Computed values

Q: What does MACE-MPA-0 (machine-learned potential) give for Cd₄GeSiO₈ (space group #10)?
A: The average volume per atom is 11.7 Å^3/atom.

Task: estimate the HSE06+D3 result for C₂H₇N₃O₂ (space group #2).
Answer: average volume per atom 7.8 Å^3/atom
Measurements on it find a volume of 7.98 Å³/atom (293 K, diffraction).

Q: What does PBEsol give for W₂Mo₂CrC₅ (space group #38) (-4.5% equibiaxial strain in (001))?
A: The average volume per atom is 9.2 Å^3/atom.

Task: estimate the MACE-MPA-0 (machine-learned potential) result for alpha-tungsten (-1% uniaxial strain parallel to [110]).
Answer: average volume per atom 15.9 Å^3/atom
Measurements on unstrained W (Im-3m) find a volume of 15.85 Å³/atom (diffraction).

Q: What does rev-vdW-DF2 give for Sn₃ZrS₄Se₄ (space group #10)?
A: The average volume per atom is 24.5 Å^3/atom.

Q: What does r2SCAN give for ordered Cd₀.₆Zn₀.₄Se (space group #119)?
A: The average volume per atom is 26.3 Å^3/atom.

Task: estimate the r2SCAN result for Ru₂NiRhAl₂ (space group #99) (P = 5 GPa).
Answer: average volume per atom 12.7 Å^3/atom

Q: What does r²SCAN+rVV10 give for ordered Sn₀.₆₂₅Ge₀.₃₇₅O (space group #99)?
A: The average volume per atom is 15.8 Å^3/atom.

Q: What does MACE-MPA-0 (machine-learned potential) give for Ca₃Hf₂Se₇ (space group #139)?
A: The average volume per atom is 27.5 Å^3/atom.

Q: What does PBEsol give for DyNiSb (space group F-43m)?
A: The average volume per atom is 20.6 Å^3/atom.
Experiment gives it a volume of 20.92 Å³/atom (diffraction).

Task: estimate the rev-vdW-DF2 result for MgSn3O4 (space group P4mm).
Answer: average volume per atom 18.0 Å^3/atom

Q: What does optPBE-vdW give for CoPt₂Pd₂ (space group #139)?
A: The average volume per atom is 14.8 Å^3/atom.

Task: estimate the SCAN+rVV10 result for KScSSe (space group #160).
Answer: average volume per atom 24.2 Å^3/atom

Q: What does rVV10 give for ε-dititanium nitride (space group #136) (+2.4% equibiaxial strain in (100))?
A: The average volume per atom is 12.9 Å^3/atom.
Measurements on unstrained Ti2N (P42/mnm) find a volume of 12.37 Å³/atom (diffraction).

Q: What does r2SCAN give for Mg3CdZn2Te6 (space group Cm)?
A: The average volume per atom is 32.2 Å^3/atom.

Task: estimate the PBEsol result for Y₂NiGa (space group #123).
Answer: average volume per atom 20.3 Å^3/atom

Q: What does SevenNet-0 (machine-learned potential) give for Hf₂TaWNi₂Si₆ (space group #8)?
A: The average volume per atom is 15.4 Å^3/atom.

Q: What does PET-OMat-S (machine-learned potential) give for Li2HgSiS2Se2 (space group Aem2)?
A: The average volume per atom is 23.2 Å^3/atom.

Task: estimate the MACE-MPA-0 (machine-learned potential) result for TiV2CrN4 (space group Imma) (Imma order with 62% unlike pairs).
Answer: average volume per atom 8.7 Å^3/atom

Q: What does PET-OMat-S+D3(BJ) (machine-learned potential) give for TlInCl6 (space group C2) (-3.6% biaxial strain in the (001) plane)?
A: The average volume per atom is 26.1 Å^3/atom.

Q: What does r2SCAN give for Nb₃Ta₂Mo₂ (space group #166)?
A: The average volume per atom is 17.2 Å^3/atom.

Q: What does SOGGA give for Mg₂ZrTiIr₂Zn₂ (space group #115)?
A: The average volume per atom is 15.6 Å^3/atom.

Q: What does SevenNet-0 (machine-learned potential) give for TcCuF6 (space group R-3) (-1.5% biaxial strain in the (0001) plane)?
A: The average volume per atom is 13.9 Å^3/atom.

Q: What does rev-vdW-DF2 give for As3TeS2 (space group P-3m1)?
A: The average volume per atom is 22.8 Å^3/atom.